{"formula": "monoclinic K2YBiS4", "sg": "P2/m", "case": "+1.5% [100] uniaxial strain", "xc": "HSE06", "computed direct gap Eg,dir [eV]": 2.997, "E(ε) − E(0) [meV per atom]": 1.416, "uniaxial stress (+ tensile, − compressive) [GPa]": 1.145}
{"formula": "rhombohedral H3OCl", "sg": "R3m", "xc": "r2SCAN+D3(BJ)", "computed direct gap Eg,dir [eV]": 5.995}
{"formula": "rhombohedral BaIn2PbCl6", "sg": "R3", "case": "at the lattice parameters of SrIn2PbCl6", "xc": "LDA", "computed direct gap Eg,dir [eV]": 2.901}
{"formula": "trigonal MgTlBiCl6", "sg": "P312", "case": "-1.2% (11-20) biaxial strain", "xc": "r2SCAN", "computed direct gap Eg,dir [eV]": 3.983}
{"formula": "orthorhombic RbIO3", "sg": "Pmn21", "case": "at the lattice parameters of CsIO3", "xc": "HSE06", "computed direct gap Eg,dir [eV]": 4.540, "experiment": "unstrained RbIO3 (R3m): optical gap = 4.0 eV (at an unstated temperature)"}
{"formula": "orthorhombic Al2Te5", "sg": "Cmc21", "case": "-1% (001) biaxial strain", "xc": "HSE06+D3", "computed direct gap Eg,dir [eV]": 1.807, "E(ε) − E(0) [meV per atom]": 1.141, "mean biaxial stress (tension positive) [GPa]": -0.550}
{"formula": "HgGa2S2Se2", "sg": "C2", "xc": "PBEsol", "computed direct gap Eg,dir [eV]": 1.167}
{"formula": "1T-HfSe2", "sg": "P-3m1", "xc": "rev-vdW-DF2", "computed direct gap Eg,dir [eV]": 1.390, "experiment": "smallest direct gap = 2.02 eV (1T, reflectivity)"}
{"formula": "trigonal AlBP2", "sg": "P3m1", "case": "+1.5% [1-100] uniaxial strain", "xc": "r2SCAN", "computed direct gap Eg,dir [eV]": 1.433}
{"formula": "rhombohedral ZrSn2S3Se3", "sg": "R3", "xc": "HISS", "computed direct gap Eg,dir [eV]": 1.828}
{"formula": "rhombohedral Pb5S4Te", "sg": "R-3m", "xc": "HSE06", "computed direct gap Eg,dir [eV]": 0.902}
{"formula": "orthorhombic Mg4SnS5", "sg": "Immm", "xc": "PBEsol", "computed direct gap Eg,dir [eV]": 1.222}
{"formula": "monoclinic Ga4SnO8", "sg": "C2/m", "xc": "LDA", "computed direct gap Eg,dir [eV]": 2.046}
{"formula": "rhombohedral Li2ScO6Cl", "sg": "R-3", "xc": "HSE06", "computed direct gap Eg,dir [eV]": 4.060}
{"formula": "rhombohedral H4GeNCl3", "sg": "R3", "xc": "HSE06+D3", "computed direct gap Eg,dir [eV]": 3.678}
{"formula": "orthorhombic Zn2PN3", "sg": "Cmc21", "case": "+2% [100] uniaxial strain", "xc": "HSE06", "computed direct gap Eg,dir [eV]": 4.931}
{"formula": "monoclinic Cs2Ac2SeS3", "sg": "Pm", "case": "+1.6% axial strain along [100] at fixed cross-section", "xc": "DD-RSH-CAM", "computed direct gap Eg,dir [eV]": 4.287}
{"formula": "monoclinic ScAl3N4", "sg": "Pm", "xc": "HSE06", "computed direct gap Eg,dir [eV]": 5.065}
{"formula": "PbGe3Se2Te2", "sg": "Cm", "xc": "r2SCAN", "computed direct gap Eg,dir [eV]": 0.925}
{"formula": "trigonal YScGaN3", "sg": "P3m1", "case": "+0.5% [1-100] uniaxial strain", "xc": "HSE06", "computed direct gap Eg,dir [eV]": 2.902}
{"formula": "berndtite (SnS2)", "sg": "P-3m1", "case": "(10-10) biaxial strain, ε∥ = +1.6%, ε⊥ = 0", "xc": "r2SCAN+rVV10", "computed direct gap Eg,dir [eV]": 2.174, "experiment": "unstrained SnS2 (CdI2 type, P-3m1): smallest direct gap = 2.88 eV (single crystal, forbidden direct transitions, optical absorption)"}
{"formula": "orthorhombic GaAl2P2As", "sg": "Imm2", "xc": "HSEsol", "computed direct gap Eg,dir [eV]": 2.296}
{"formula": "CaBiS3", "sg": "C2/m", "xc": "HISS+SOC", "computed direct gap Eg,dir [eV]": 1.785, "harmonic average of the effective mass of holes over crystal directions [m_e]": 0.290}
{"formula": "Cd4Hg2S4TeSe", "sg": "P1", "case": "+3% biaxial strain in the (001) plane", "xc": "PBEsol0", "computed direct gap Eg,dir [eV]": 1.537}